Computed values

compound  space group  functional  remark  result  measured
BaVN2  Cmce  r2SCAN  -  Bader partial charge averaged over Ba sites 1.42 e; Bader partial charge averaged over V sites 1.72 e; Bader partial charge averaged over N sites -1.57 e  -
La2Zn7Sn  P-4m2  r2SCAN  metallic, and in good metals electrons carry most of the heat  B/G ratio 1.81; longitudinal wave speed cL 4.29 km/s; S-wave velocity VS 2.42 km/s; mean acoustic wave velocity 2.69 km/s; θ_Debye 295 K; κph,min 0.69 W/(m·K)  -
ordered Ba₁.₅Ca₀.₅ReN₃  P3̄m1  r2SCAN  -  mean atoms-in-molecules (AIM) basin volume for Ba 26.8 Å3; mean atoms-in-molecules (AIM) basin volume for Ca 12.1 Å3; mean atoms-in-molecules (AIM) basin volume for Re 23.0 Å3; mean atoms-in-molecules (AIM) basin volume for N 18.3 Å3  -
La₃Cu₄Zn₄  Immm  r2SCAN  -  maximum ρλ over the transport axes 21.1 ×10⁻¹⁶ Ω m²  -
Dy₂ReO₅  I4/m  r2SCAN  -  formation enthalpy -3.10 eV/atom  -
Sc₃SiC₃  Cmcm  r2SCAN  -  bare intraband plasma frequency ħω_p 2.55 eV; unscreened plasma energy (minimum over polarisation directions) 1.61 eV; ħω of the lowest plasmon 12.54 eV; solar absorptivity of the opaque material 61 %; visible transmittance T_vis at a film thickness of 10 nm 38 %; hyperbolic bandwidth 0.20 eV  -
AgAuCd2  Fm-3m  r2SCAN  -  mean atomic volume 18.7 Å3/atom  volume = 18.35 Å³/atom (diffraction)
KTl₂TmCl₆  R3̄  r²SCAN+rVV10 shifted to the HSE06 gap  -  n∞ 1.81; electronic dielectric constant 3.27; refractive index at 589 nm 1.85; static electronic birefringence 0.011; Δn at 589 nm 0.012; Abbe number 29  -